Calculated properties

Ta2MoPd9 (P4/mmm) was studied in GGA-PBEsol, where its unit-cell edge length a equals 3.916 Å, its unit-cell edge length c equals 11.73 Å, its density ρ equals 13.07 g/cm³, its mean NN distance equals 2.721 Å, its minimum first-shell coordination distance d_min of Pd equals 2.692 Å and its longest Pd–neighbour distance in the first coordination sphere equals 2.806 Å.

Experiment gives SnTe (Fm-3m) a volume of 31.11 Å³/atom (diffraction). SnTe (Pnma, #62) was studied in r²SCAN+rVV10, where its volume equals 32.4 Å^3/atom.

AlAs₄BGa₄Sb₂ (Cm, #8) was studied in r²SCAN, where its hole effective mass m_h* harmonically averaged over directions equals 0.132 m₀.

Within EAM (force field), Co₆Ni₅Pt (Immm, #71) is found to have a polycrystalline shear modulus in the Voigt-Reuss-Hill approximation of 68.25 GPa, a polycrystalline Young's modulus (Hill) of 182.1 GPa, a ν (Hill average) of 0.334, a longitudinal sound speed in the polycrystalline material of 5.137 km/s, a v_t (polycrystal) of 2.563 km/s and a Debye temperature (elastic) of 382.4 K.

Mn₃Pt₅ (P4/mmm, #123) was studied in r²SCAN+rVV10 (remark: not the ground state), where its density of electronic states g(E) within roughly 0.2 eV on either side of the Fermi level equals 0.483 states/eV per atom, its spin polarization around the Fermi energy equals 22.49 % and its highest spin moment of any atom equals 4.104 Bohr magnetons.

Bi₂GeZr₆ (P-62c, #190) was studied in r²SCAN, where its formation energy equals -0.47 eV/atom.

Experiment gives Se2Ti (P-3m1) a volume of 21.80 Å³/atom (diffraction). Within rev-vdW-DF2, 1T-Se₂Ti is found to have a volume of 21.4 Å^3/atom.

Within r²SCAN, BaCa₅O₆ (C2/m, #12) (remark: doubtful) is found to have a m_e* of 0.56 m₀.

Within GGA-PBEsol, Cd₂Hg₃S₆Zn (Cm, #8) is found to have a volume of 24.1 Å^3/atom.

Within MACE-MPA-0+D3(BJ) (machine-learned potential), Al₄GaN₈Sc₃ (Cm, #8) is found to have a volume of 11.9 Å^3/atom.

InSiZr₆ (P-6m2, #187) was studied in PET-OMAD-S (machine-learned potential), where its formation energy equals -0.33 eV/atom.

Co₃Rh₂ (Fmmm, #69) (at 5 GPa) was studied in WC, where its magnetic moment equals 1.21 Bohr magnetons per atom.